We ran G0W0 from r2SCAN (with r2SCAN's spin-orbit coupling added) on LuAP (lutetium orthoaluminate) and found that its calculated lowest direct energy gap at the G0W0 level including spin–orbit interaction is 8.72 eV and its calculated direct QP gap minus fundamental QP gap (G_0W_0, SOC included) is 0.00 eV.
In experiments on YBO3 (Cmcm), the volume is 10.89 Å³/atom (diffraction). We ran r2SCAN on vaterite-type yttrium orthoborate [No. 15] and found that its volume per atom is 10.9 A^3/atom.
We ran HSE06 on B4As3P [P-43m] and found that its formation energy per atom is -0.19 eV per atom.
When NaLaSb2O7(121) surface [No. 74] is calculated with r2SCAN, the surface energy σ is 1.39 J m⁻².